DFT results

At the r2SCAN+U level, NiMnTeO6 in P-42_1m, No. 113 shows a largest local moment of 2.85 μB, a saturation magnetization of 0.62 T, a magnitude of the spin polarisation P at the Fermi energy of 100 % and an energy of the lowest non-ferromagnetic order relative to the ferromagnetic state of 5 meV per magnetic atom.
At the r2SCAN+U+rVV10 level, ScMoI2Br4 in Pmma, No. 51 shows a largest local moment of 2.28 μB, a saturation magnetization of 0.00 T and an energy of the lowest non-ferromagnetic order relative to the ferromagnetic state of -123 meV per magnetic atom.
As measured, FeF2 (P42/mnm) has an ordered moment of 4 μB (for Fe, 23 K). As measured, FeF2 (amorphous) has a saturation moment per atom of 1.3 μB (film, approximate; saturated at high field, below 21 K, magnetization). At the r²SCAN level, FeF2 (iron(II) fluoride) in C2/m, No. 12 shows a largest local moment of 3.49 μB and a saturation magnetization of 0.00 T.
At the r²SCAN level, CePd6Sb in Fm-3m, No. 225 (remark: the magnetic order is undecided) shows a largest local moment of 0.62 μB and a saturation magnetization of 0.05 T.
According to r2SCAN+rVV10, GdBi2O4Cl in P4/mmm has a largest local moment of 6.89 μB, a saturation magnetization of 0.00 T and an energy of the lowest non-ferromagnetic order relative to the ferromagnetic state of -1 meV per magnetic atom.
According to r²SCAN, Mn2C in Pbcn, No. 60 has a largest local moment of 2.56 μB, a saturation magnetization of 1.98 T, a magnitude of the spin polarisation P at the Fermi energy of 27 % and an energy of the lowest non-ferromagnetic order relative to the ferromagnetic state of 10 meV per magnetic atom.
According to r²SCAN, Eu2Pd4CuAu in P4/mmm, No. 123 has a largest local moment of 6.60 μB, a saturation magnetization of 0.00 T, a magnitude of the spin polarisation P at the Fermi energy of 0.0 % and an energy of the lowest non-ferromagnetic order relative to the ferromagnetic state of -7 meV per magnetic atom.
At the r²SCAN level, Co2IrPd2 in P6_3/mmc, No. 194 (remark: the magnetic order is undecided) shows a largest local moment of 2.18 μB, a saturation magnetization of 0.95 T, a magnitude of the spin polarisation P at the Fermi energy of 61 % and an energy of the lowest non-ferromagnetic order relative to the ferromagnetic state of 1 meV per magnetic atom.
At the r²SCAN level, Sc2Mn3Ru in P6_3/mmc, No. 194 (remark: the magnetic order is undecided) shows a largest local moment of 3.27 μB, a saturation magnetization of 0.00 T, a magnitude of the spin polarisation P at the Fermi energy of 0.0 % and an energy of the lowest non-ferromagnetic order relative to the ferromagnetic state of -226.4 meV per magnetic atom.
At the r²SCAN level, ReP2O7 in Pa-3, No. 205 shows a largest local moment of 1.44 μB, a saturation magnetization of 0.00 T and an energy of the lowest non-ferromagnetic order relative to the ferromagnetic state of -12 meV per magnetic atom.
At the r2SCAN+rVV10 level, chenite Pb4Cu(SO4)2(OH)6 (remark: the magnetic order is undecided) shows a largest local moment of 0.70 μB, a saturation magnetization of 0.04 T and an energy of the lowest non-ferromagnetic order relative to the ferromagnetic state of 0.0 meV per magnetic atom.
At the r2SCAN+U level, BaCo2O4 in Ama2, No. 40 shows a largest local moment of 2.71 μB, a saturation magnetization of 0.00 T and an energy of the lowest non-ferromagnetic order relative to the ferromagnetic state of -272.9 meV per magnetic atom.
According to PBE, BaYbY2O5 in Cmcm, No. 63 has a largest local moment of 0.10 μB, a saturation magnetization of 0.01 T, a magnitude of the spin polarisation P at the Fermi energy of 82 % and an energy of the lowest non-ferromagnetic order relative to the ferromagnetic state of 3 meV per magnetic atom.
At the r²SCAN level, NaCuFe2S4 in P-1, No. 2 shows a largest local moment of 3.35 μB, a saturation magnetization of 0.00 T and an energy of the lowest non-ferromagnetic order relative to the ferromagnetic state of -403 meV per magnetic atom.
At the r²SCAN level, CaMnC in P4/nmm, No. 129 shows a largest local moment of 1.88 μB, a saturation magnetization of 0.00 T, a magnitude of the spin polarisation P at the Fermi energy of 0.0 % and an energy of the lowest non-ferromagnetic order relative to the ferromagnetic state of -12 meV per magnetic atom.
At the r²SCAN level, Ca3EuH8 in Cmmm, No. 65 (remark: the magnetic order is undecided) shows a largest local moment of 6.55 μB, a saturation magnetization of 0.49 T, a magnitude of the spin polarisation P at the Fermi energy of 81 % and an energy of the lowest non-ferromagnetic order relative to the ferromagnetic state of 1 meV per magnetic atom.
According to r²SCAN, CaFeO(BO3) in Ama2 has a largest local moment of 3.62 μB, a saturation magnetization of 0.00 T and an energy of the lowest non-ferromagnetic order relative to the ferromagnetic state of -230 meV per magnetic atom.
At the r2SCAN+U level, KVMoF6 in P4_2/mmc, No. 131 shows a largest local moment of 2.27 μB, a saturation magnetization of 0.00 T and an energy of the lowest non-ferromagnetic order relative to the ferromagnetic state of -53 meV per magnetic atom.
According to r2SCAN+U, CrMo2O5 in P-1, No. 2 (remark: the magnetic order is undecided) has a largest local moment of 2.39 μB, a saturation magnetization of 0.25 T and an energy of the lowest non-ferromagnetic order relative to the ferromagnetic state of -40 meV per magnetic atom.
At the r²SCAN level, V3Sn in Cmcm, No. 63 shows a largest local moment of 1.34 μB, a saturation magnetization of 0.10 T, a magnitude of the spin polarisation P at the Fermi energy of 24 % and an energy of the lowest non-ferromagnetic order relative to the ferromagnetic state of -41 meV per magnetic atom.
According to r2SCAN+U, Li4Ni3Fe4O11 in Cm, No. 8 has a largest local moment of 3.94 μB, a saturation magnetization of 0.00 T and an energy of the lowest non-ferromagnetic order relative to the ferromagnetic state of -144 meV per magnetic atom.
Measurements on Ba2YRuO6 (Fm-3m) find an ordered moment of 2.11 μB (powder, for Ru, 4.2 K, neutron diffraction). According to PBE, Ba2YRuO6 in Fm-3m has a largest local moment of 1.45 μB, a saturation magnetization of 0.00 T and an energy of the lowest non-ferromagnetic order relative to the ferromagnetic state of -80 meV per magnetic atom.
According to r2SCAN+rVV10, LiMn2AsTe in P4/nmm, No. 129 has a largest local moment of 4.05 μB, a saturation magnetization of 0.00 T and an energy of the lowest non-ferromagnetic order relative to the ferromagnetic state of -404 meV per magnetic atom.
When Mn2Mo3O8 (P63mc) is measured, the ordered moment is 4.2 μB (for Mn, 2 K, neutron powder diffraction). According to r²SCAN, Mn2Mo3O8 in P3m1, No. 156 has a largest local moment of 4.19 μB, a saturation magnetization of 0.00 T and an energy of the lowest non-ferromagnetic order relative to the ferromagnetic state of -49 meV per magnetic atom.